First-principles data

SCAN run on rock-salt PbSe (space group Fm-3m), +1.5% strain applied along the [001] axis finished: hole mass (harmonic mean over directions) = 0.129 m_e, energy relative to the unstrained cell = 2.608 meV/atom, uniaxial stress, positive in tension = 1.811 GPa [measured: unstrained PbSe (Fm-3m): hole mass = 0.34 m_e (weighted average)]
Tersoff (force field) run on wurtzite SiC, -0.8% isotropic strain within the (0001) plane finished: volume = 10.2 Å³ per atom [measured: unstrained SiC (P63mc): volume = 10.34 Å³/atom (diffraction)]
LDA run on HfAu2Ga (space group Fm-3m) finished: formation energy = -0.46 eV per atom
PBEsol run on tetragonal GaAlSb₂ (space group I-42d) (remark: doubtful) finished: mean electronic relative permittivity = 14.79, long-wavelength refractive index (mean over directions) = 3.845